First-principles data

[LDA] orthorhombic RuCuGa4 intermetallic (space group Pmmm), +1.5% (001) biaxial strain: density of states within about 0.2 eV of the Fermi level = 0.362 states/eV per atom, energy relative to the unstrained cell = 3.582 meV/atom, mean in-plane stress, positive in tension = 2.648 GPa
[PET-OMat-S (machine-learned potential)] AuInO2 (space group P63/mmc), -2.4% uniaxial strain along [11-20]: volume = 15.2 Å³ per atom
[LDA] monoclinic palladium tantalum niobium selenide (PdTaNbSe6) (space group Cm), +1.5% (001) biaxial strain: calculated band gap = 0.00 eV
[PBE] rock-salt vanadium mononitride: density of states within about 0.2 eV of the Fermi level = 0.830 states/eV per atom, mean Fermi velocity = 4.449 10⁵ m/s
[PBEsol] trigonal Sn2SbI (space group P3m1): volume = 37.4 Å³ per atom
[PBE] rh-indium sesquioxide, +1.2% (0001) biaxial strain: lattice constant a = 5.648 Å, lattice constant c = 14.60 Å, density = 6.862 g/cm³, mean distance to the nearest neighbour = 2.171 Å, shortest distance from O to its first shell of neighbours = 2.171 Å, longest distance from O to its first shell of neighbours = 2.299 Å; vs lab value: unstrained In2O3 (corundum type, R-3c): density = 7.31 g/cm³ (calculated from cell); unstrained In2O3 (α, corundum, R-3c): a = 5.487, c = 14.51 Å
[rigid-ion Morse (force field)] rutile stannic oxide (space group P4_2/mnm): elastic constant C44 = 125.4 GPa, Poisson's ratio (Hill average) = 0.269, longitudinal speed of sound in a polycrystal = 7.277 km/s, transverse speed of sound in a polycrystal = 4.091 km/s, elastic Debye temperature = 592.5 K; vs lab value: C44 = 103.7 GPa (single crystal), Poisson's ratio = 0.29 (298 K), longitudinal speed of sound = 6.91 km/s (rutile, polycrystal), transverse speed of sound = 3.809 km/s (single crystal, Voigt-Reuss-Hill average of ultrasonic elastic constants), Debye temperature = 563 K (rutile)
[MACE-MPA-0 (machine-learned potential)] orthorhombic BaCdOS (space group Cmcm): lowest optical phonon at the zone centre (negative if imaginary) = -49.62 cm⁻¹
[PET-OMat-S+D3(BJ) (machine-learned potential)] anatase (titania), ε_[110] = -2%, uniaxial (remark: without LO-TO splitting): highest zone-center phonon = 638 cm⁻¹; vs lab value: unstrained TiO2 (anatase, I41/amd): highest zone-centre phonon = 639 cm⁻¹ (powder, Raman)
[PET-OMAD-S (machine-learned potential)] InGaAlP3 (space group P3m1): bulk modulus = 75 GPa
[PBEsol] triclinic Y2Ga2AlInN6 (space group P1), ordering with P1 symmetry, 43% of pairs unlike (remark: doubtful: it includes the strain energy of another functional's geometry): energy relative to the P1 order with 71% unlike pairs = 0.300 meV/atom
[r²SCAN] tetragonal strontium hafnium tin oxide (Sr2HfSnO6) (space group I4/m): electron effective mass = 0.39 electron masses